Measurements on undoped SnS1.2Se0.8 (alloy, P-3m1) find a band gap of 1.71 eV (300 K, piezoreflectance). Calculations on a neutral S vacancy (site 2 of 6) in Sn5S6Se4 (P3m1) (45-atom cell) with HSE06+D3(BJ) yield a calculated largest gap near EF of 1.217 eV and a calculated E_LUMO − E_HOMO of 1.217 eV.